We ran WC on PtIrSi2 (Pm) and found that its density of states within about 0.4 eV of the Fermi level is 0.168 states/eV per atom.

We ran DFT (LDA) on tetragonal CdSn$_2$O$_3$ (P4/nmm, no. 129) and found that its density of states within about 0.4 eV of the Fermi level is 0.193 states/eV per atom.

When half-Heusler SnCuMg is calculated with DFT-PBE, the lowest optical phonon at the zone centre (negative if imaginary) is 154.5 cm⁻¹.

We ran PET-OMat-S (machine-learned potential) on hexagonal SnCu$_2$Ni (P-6m2, no. 187) and found that its volume is 16.1 Å³ per atom. Experiment gives SnCu2Ni (Fm-3m) a volume of 13.26 Å³/atom (diffraction).

When rhombohedral VZrSiN (R3m, no. 160) is calculated with DFT (LDA), the volume is 12.9 Å³ per atom.

We ran DFT (LDA) on LiBiO3 (R3c) (remark: doubtful) and found that its hole mass (harmonic mean over directions) is 2.005 m_e.

We ran DFT-r2SCAN on rhombohedral Ti$_2$NiCoO$_6$ (R3, no. 146) (remark: not the ground state) and found that its largest spin moment on one atom is 2.516 μB.

We ran DFT (LDA) on cubic TiYO$_3$ (Pm-3m, no. 221) (remark: without LO-TO splitting) and found that its top optical phonon is 749 cm⁻¹. Experiment gives TiYO3 (Pnma) a highest zone-centre phonon of 650 cm⁻¹ (single crystal, 80 K, polarized Raman scattering).